Calculated properties

compound, symmetry, system, functional, remark, result, experiment
Ga2AlAs2Sb, P3m1, -, PET-OMat-S (machine-learned potential), without LO-TO splitting, top optical phonon 348 cm-1, -
ZrTiPt2Si2, P-4m2, -3% biaxial strain in the (001) plane, sX-LDA, -, "calculated smallest direct gap 1.125 eV; energy relative to the unstrained cell 23.54 meV/atom; mean in-plane stress, positive in tension -7.098 GPa", -
Hg5SSeTe3, R3m, [0001] axis strained uniaxially by -2%, Stillinger-Weber (force field), -, lowest optical phonon at the zone centre (negative if imaginary) 22.70 cm⁻¹, -
Al3InPAsSb2, Amm2, -, DFT (PBEsol), without LO-TO splitting, top optical phonon 380 cm-1, -
Ga2Lu2La, I4/mmm, -, DFT (PBEsol), without LO-TO splitting, top optical phonon 225 cm-1, -
Ge2Si, I-4m2, +4.5% [001]/[110] shear strain, GFN1-xTB (tight binding), doubtful: the gap is so narrow that the bands may be crossed or inverted, calculated smallest direct gap 0.303 eV, -
AlGaSc3N5, I4mm, -, HSE06 hybrid DFT, -, calculated smallest direct gap 1.414 eV, -
Ni2ZrGe2, I4/mmm, -, r2SCAN meta-GGA, without LO-TO splitting, top optical phonon 294 cm-1, -
Ga3Cu2InO6, C2/m, -, HSE06 hybrid DFT, -, energy of formation -1.3 eV/atom, -
ZrS2, R-3m, -, r²SCAN+D3(BJ), -, volume 23 Å³/atom, -
RhIr5Si4, C2/m, -, PET-OMat-S (machine-learned potential), -, lowest optical phonon at the zone centre (negative if imaginary) 77.43 cm⁻¹, -
NS, P21/c, under 6 GPa, HSE06+D3, doubtful: a label or description may not fit the structure that was computed, calculated smallest direct gap 2.914 eV, -
L12 Pt3Cr, -, biaxially strained by +0.75% in the (110) plane, r²SCAN+SOC, -, net moment 0.8 μB/atom, "unstrained Pt3Cr (Cu3Au type, Pm-3m): saturation moment per atom = 0.545 μB (0 K, ordered state)"
Pd3V, Pm-3m, biaxially strained by +1.6% in the (111) plane, MEAM (force field), not the ground state, volume 15 Å³/atom, unstrained Pd3V (I4/mmm): volume = 14.34 Å³/atom (diffraction)
Ti2Ta5Mo, I4/mmm, -, PET-OMAD-S (machine-learned potential), -, volume 17 Å³/atom, -
M'-TaYO4, P2/c, biaxially strained by -0.5% in the (010) plane, DFT (PBEsol), -, volume 12 Å³/atom, unstrained TaYO4 (P2/c): volume = 12.25 Å³/atom (diffraction)